DFT results

crystal & space group & case & method & result & measured \\
\hline
K1 Na1 Sb2 Sn1 & I-4m2 & - & HSEsol & density 4.42 g/cm3; E$_{hull}$ (compound itself excluded from the hull) 64 meV atom⁻¹ & - \\
Li2MnGe & Fm-3m & - & DFT-PBE & E$_f$ 0.00 eV atom⁻¹ & - \\
Pt3 Sb2 Ti3 Zn1 & Imm2 & - & DFT-r2SCAN & density 10.01 g/cm3; E$_{hull}$ (compound itself excluded from the hull) -31 meV atom⁻¹; energy of cohesion 5.05 eV atom⁻¹ & - \\
monoclinic KCrF$_3$ & - & - & r²SCAN+U & volume per atom 14.6 Å3/atom & volume = 14.55 Å³/atom (diffraction) \\
Cs2 I6 Ra1 Sr1 & P2$_1$/c & - & r²SCAN+rVV10 & volume per atom 51.3 Å3/atom & - \\
Ge1 Li4 O4 & Cmcm & - & DFT-HSE06 & calculated min. direct gap 6.19 eV & - \\
YIG (Y$_3$Fe$_5$O$_{12}$) & - & transition: Curie & r²SCAN+U linear response & MFA Curie temperature from linear-response J$_{ij}$ 700 K; Weiss constant θ from linear-response J$_{ij}$ -787 K; D$_{sw}$ (linear response) 627 meV Å² & Y3Fe5O12 (amorphous): Curie-Weiss temperature = -500 K (twin-roller quenched, susceptibility) \\
Cu2 Mg1 S4 Sn1 & Pm & no spin & DFT-r2SCAN & compression modulus 77 GPa & - \\
Cs2CaCl4 & I4/mmm & - & DFT-PBE & volume per atom 36.9 Å3/atom & - \\
Ca2 H2 O3 & P-3m1 & - & r²SCAN+rVV10 & magnetization M 0.00 μB/atom & - \\
Al1 Bi1 Ir1 O6 & P312 & - & DFT-HSE06 & calculated min. direct gap 0.87 eV; density 7.98 g/cm3 & - \\
F1 Fe2 O2 & C2/c & - & DFT-r2SCAN & magnetization M 0.00 μB/atom & - \\
rock-salt CoO & - & - & HSE06+D3 & site magnetic moment (max.) 2.65 μ_B; saturation magnetisation μ_0M_s 1.81 T & ordered moment = 3.8 μB (for Co, bulk) \\
Fe2 Ga1 Sc1 & Fm-3m & - & DFT-PBE & E$_f$ -0.13 eV atom⁻¹ & - \\
Ir1 Rh1 Sc1 Si2 & P4/nmm & - & DFT-r2SCAN & density 8.49 g/cm3; E$_{hull}$ (compound itself excluded from the hull) 7 meV atom⁻¹; energy of cohesion 6.26 eV atom⁻¹; electronic density of states at the Fermi level N(E$_F$) 0.39 per eV per atom & - \\
Mg2 Mn1 Na1 O4 & P4/mbm & - & DFT-PBE & calculated E$_g$ 0.00 eV & - \\